1. In3Al3P2As4 (Cm): PET-OMat-S (machine-learned potential) bulk modulus B 60 GPa
2. vanadium tin sulfide VSnS4 (P3m1): MACE-MPA-0+D3(BJ) (machine-learned potential) (remark: without LO-TO splitting) highest Γ-point phonon frequency 361 cm^-1
3. LiFeAs (P4/nmm), +0.5% uniaxial strain along [001]: DFT (PBEsol) lattice parameter a 3.739 angstrom, lattice constant c 6.126 angstrom, mass per unit volume 5.339 g/cm3, mean nearest-neighbor separation 2.446 angstrom, shortest As–X distance (X in the first shell) 2.321 angstrom, maximum distance from As to its first-shell neighbors 2.321 angstrom [measured: unstrained LiFeAs (tetragonal 111-type, P4/nmm): a = 3.777, c = 6.355 Å (synchrotron x-ray powder diffraction)]
4. HfZr2TiO8 (C222), -1.6% uniaxial strain along [001]: DFT (PBEsol) maximum distance from Zr to its first-shell neighbors 2.169 angstrom, average transverse strain 0.684 %